{"formula": "Sn4PdPt", "sg": "P4/mmm, no. 123", "xc": "HSE06", "remark": "without LO-TO splitting", "highest-frequency Γ mode without LO–TO splitting [cm^-1]": 169}
{"formula": "CdZn4S3Te2", "sg": "R3m", "case": "+1.5% biaxial strain in the (11-20) plane", "xc": "LDA", "theoretical band gap E_g [eV]": 0.00}
{"formula": "Zn4TaTi", "sg": "P4/mmm, no. 123", "case": "on the lattice of TiVZn4", "xc": "PBEsol", "basal-plane resistivity due to electron-phonon scattering at 300 K [μΩ·cm]": 8.023, "phonon-limited electrical resistivity ρ_c at 300 K [μΩ·cm]": 22.50, "electron-phonon interaction constant lambda": 0.282, "electronic mean free path at T = 300 K [nm]": 12.16}
{"formula": "ScGa2AlN4", "sg": "Cmmm", "xc": "PBEsol on HSE06 bands with spin–orbit coupling", "one-third of the trace of the electron mobility tensor at 300 K [cm2/V·s]": 814.0, "directionally averaged electron mobility in the plane of the applied strain at T = 300 K [cm2/V·s]": 752.6, "μ_e,⊥(300 K) along the strain-plane normal [cm2/V·s]": 936.8}
{"formula": "In7P2As3Sb2", "sg": "R3m, no. 160", "xc": "r2SCAN", "remark": "without LO-TO splitting", "highest-frequency Γ mode without LO–TO splitting [cm^-1]": 315}
{"formula": "HgBa2AsSb", "sg": "P21/m, no. 11", "xc": "PBEsol", "volume [Å³ per atom]": 35.3}
{"formula": "ordered Cs0.25Rb0.75MgBi", "sg": "I4mm, no. 107", "xc": "MACE-MPA-0 (machine-learned potential)", "bulk elastic modulus [GPa]": 18}
{"formula": "layered hexagonal MoMgN2", "case": "+3% biaxial strain in the (10-10) plane", "xc": "rev-vdW-DF2", "elastic strain energy [meV atom⁻¹]": 28.61, "mean biaxial stress (tension positive) [GPa]": 15.09}
{"formula": "Zn2AuCaSi", "sg": "I4mm, no. 107", "xc": "MACE-MPA-0 (machine-learned potential)", "E_form [eV per atom]": -0.45}
{"formula": "ordered Mg0.2Zn0.8Se0.8Te0.2", "sg": "Imm2, no. 44", "xc": "r2SCAN", "lowest optical-branch frequency at the BZ center (negative for an imaginary mode) [cm^-1]": 45.24, "average high-frequency dielectric constant": 6.203, "static refractive index n(0) averaged over directions": 2.491}
{"formula": "ordered Ti0.5Hf0.5S2", "sg": "P-6m2, no. 187", "xc": "r2SCAN+rVV10", "remark": "doubtful: the gap is so narrow that the bands may be crossed or inverted", "theoretical smallest direct gap [eV]": 0.924}
{"formula": "AlGaSc4N6", "sg": "Amm2, no. 38", "xc": "PET-OMat-S (machine-learned potential)", "remark": "without LO-TO splitting", "highest-frequency Γ mode without LO–TO splitting [cm^-1]": 625}
{"formula": "AlHf2C", "sg": "R-3m, no. 166", "xc": "PBEsol", "mean density of states in a window of roughly ±0.2 eV centred on E_F [states/eV per atom]": 0.277, "Fermi-surface average of v_F [10⁵ m/s]": 5.701, "G_VRH [GPa]": 98.22, "Young's modulus E in the Hill approximation [GPa]": 238.6, "c11 [GPa]": 302.4, "c12 [GPa]": 54.90}
{"formula": "Sr2PdPt", "sg": "R3m", "xc": "MS0", "mean density of states in a window of roughly ±0.2 eV centred on E_F [states/eV per atom]": 0.686, "Fermi-surface average of v_F [10⁵ m/s]": 2.648}
{"formula": "AlZnLa", "sg": "Imm2, no. 44", "case": "+2% biaxial strain in the (001) plane", "xc": "WC", "mean density of states in a window of roughly ±0.2 eV centred on E_F [states/eV per atom]": 0.486}
{"formula": "Cu2SnCl6", "sg": "R3", "xc": "PBEsol", "theoretical band gap E_g [eV]": 0.76}
{"formula": "Ba3Au2Cd2As4", "sg": "P-3m1", "xc": "B1WC", "volume [Å³ per atom]": 26.5}
{"formula": "CuRh", "sg": "P4mm, no. 99", "case": "on the lattice of PtCu", "xc": "vdW-DF", "mean density of states in a window of roughly ±0.2 eV centred on E_F [states/eV per atom]": 1.464}
{"formula": "ordered Ba1.5Sr0.5HfSe3S", "sg": "C2, no. 5", "xc": "MACE-MPA-0 (machine-learned potential)", "G_VRH [GPa]": 12.27, "Young's modulus E in the Hill approximation [GPa]": 32.36, "largest normal-mode wavenumber at the simulation cell's Brillouin-zone center [cm^-1]": 343.4, "mixing energy relative to Ba3SrHf2S8 and Ba3SrHf2Se8 in the C2 structure [meV atom⁻¹]": -15.04, "polycrystalline Poisson's ratio ν (Hill average)": 0.319, "v_L (polycrystal) [km/s]": 3.047}
{"formula": "MgHg6Te7", "sg": "R3m", "case": "+0.8% uniaxial strain along [0001]", "xc": "PBEsol", "elastic strain energy [meV atom⁻¹]": 0.343, "uniaxial stress (tension positive) [GPa]": 0.405}
{"formula": "In2Au2MgCa", "sg": "P-3m1, no. 164", "xc": "r2SCAN+SOC", "E_form [eV per atom]": -0.58}
{"formula": "B4PAsSb2", "sg": "Pmm2, no. 25", "xc": "HSE06", "volume [Å³ per atom]": 15.1}
{"formula": "YN", "sg": "P63/mmc", "xc": "SCAN+rVV10", "volume [Å³ per atom]": 17.0, "lab value": "YN (Fm-3m): volume = 14.50 Å³/atom (diffraction)"}
{"formula": "AuCuTlRbI4", "sg": "C2, no. 5", "case": "+1% uniaxial strain along [100]", "xc": "rev-vdW-DF2", "elastic strain energy [meV atom⁻¹]": 0.286, "uniaxial stress (tension positive) [GPa]": 0.247}